Calculated properties

Crystal  Symmetry  Functional  Computed maximum gap around the Fermi energy [eV]  Computed energy gap between occupied and unoccupied states [eV]  experiment
InGaN2  Pc  LDA  0.529  0.529  In0.5Ga0.5N (alloy, wurtzite, P63mc): band gap 1.75 eV (film, 295 K, optical absorption)